First-principles data

CaCd₂S₅Zn₂ [R3m] was studied in DFT (PBEsol), where its hole effective mass mh* harmonically averaged over directions equals 0.490 m0.

InGeS3 [P-31m] was studied in r²SCAN+D3(BJ), where its ΔHf equals -0.6 eV per atom.

Within DFT (PBEsol), beta-Sn [I4₁/amd] (ε_biax = -1.2% in the (100) plane) is found to have an intrinsic resistivity at 300 K of 9 uOhm cm. As measured, unstrained Sn (β (white tin), tetragonal, I41/amd) has a resistivity of 11.5 μΩ cm (293 K).

chalcopyrite CuInSe2 [I-42d] (+0.8% biaxial strain in the (110) plane) was studied in DFT (PBEsol), where its average volume per atom equals 24 Å^3/atom. When unstrained CuInSe2 (I-42d) is measured, the volume is 24.26 Å³/atom (diffraction).

HfO₄Pb [I4̄m2] was studied in LMBJ, where its calculated band gap equals 2.7 eV.

Cl₄CsGeRb [I4mm] was studied in DFT (PBEsol), where its mean high-frequency relative permittivity equals 4.308 and its long-wavelength refractive index n∞ averaged over polarisation directions equals 2.076.

Within HSE06+BSE, ordered CaSe₀.₅Te₀.₅ [R3m] is found to have a binding energy of the lowest Q = 0 exciton of 0.592 eV and a n(589 nm) with excitonic effects of 2.422.

Within SevenNet-0 (machine-learned potential), Cu₄NbRu [F4̄3m] is found to have an average volume per atom of 13 Å^3/atom.

Within r²SCAN-L, NiRhZnZr [F4̄3m] is found to have a density of states within about 0.2 eV of the Fermi energy of 0.753 states/eV per atom and an average band velocity magnitude at EF of 3.779 10⁵ m/s.

Within PET-MAD-S 1.6 (machine-learned potential), Cs2CuCl [Cmcm] (on the lattice of Cs2AgCl) is found to have a lowest zone-center optical phonon frequency (negative if imaginary) of 15.82 cm⁻¹.

Within r2SCAN meta-GGA, CsBaCl3 [P4/mbm] is found to have a maximum zone-centre phonon frequency ω_max of the modelled cell of 219.0 cm⁻¹.

Within PET-MAD-S 1.6+D3(BJ) (machine-learned potential), Ba2SrNBi [P4/mmm] is found to have a B0 of 44 GPa.

Sc₂Se₂Te [Immm] (at 4 GPa) was studied in r2SCAN meta-GGA, where its average volume per atom equals 25 Å^3/atom.

Within HSE06 hybrid DFT, RhVO4 [I41md] (on the lattice of RhTaO4) is found to have a calculated minimum direct energy gap of 1.507 eV.

Al₃As₃Ga₄Sb₄ [R3m] was studied in PET-OMAD-S (machine-learned potential), where its average volume per atom equals 26 Å^3/atom.

Within DFT (PBEsol), Cd₃HgSe₅TeZn₂ [Cm] is found to have an average volume per atom of 27 Å^3/atom.

Within r²SCAN+SOC, LiZr₅ [P4/mmm] is found to have an average volume per atom of 22 Å^3/atom.

BaO₈SnV₂ [P3̄m1] was studied in PET-OMat-S (machine-learned potential), where its C44 equals 17.89 GPa, its Voigt-Reuss-Hill Poisson ratio ν_VRH equals 0.338, its vL (polycrystal) equals 4.906 km s⁻¹, its vt (polycrystal) equals 2.426 km s⁻¹ and its θD from elastic constants equals 313.9 K.

Within PET-OMAD-S+D3(BJ) (machine-learned potential), BeCdHg₂Te₄ [P4̄2m] is found to have an average volume per atom of 30 Å^3/atom.

AlMg₂NbO₆ [R3] was studied in r²SCAN+rVV10, where its average volume per atom equals 10 Å^3/atom.

Within DFT (PBEsol), Sc6YGaO12 [R-3] is found to have a C44 of 75.20 GPa, a maximum zone-centre phonon frequency ω_max of the modelled cell of 640.2 cm⁻¹, an enthalpy of mixing ΔH_mix from the R3̄ end members Sc₃YO₆ and Sc₃GaO₆ of -19.64 meV per atom, a Voigt-Reuss-Hill Poisson ratio ν_VRH of 0.316, a vL (polycrystal) of 8.014 km s⁻¹ and a vt (polycrystal) of 4.159 km s⁻¹.

Y3LiAl2 [P4/mmm] was studied in PET-MAD-S 1.6 (machine-learned potential), where its average volume per atom equals 24 Å^3/atom.

Within HSE12s, MgSn2HgS4 [P2/m] (on the lattice of MgSn2HgSe4) is found to have a calculated band gap of 0.0 eV.

GaAl5P6 [P-4m2] was studied in r2SCAN meta-GGA, where its average volume per atom equals 20 Å^3/atom.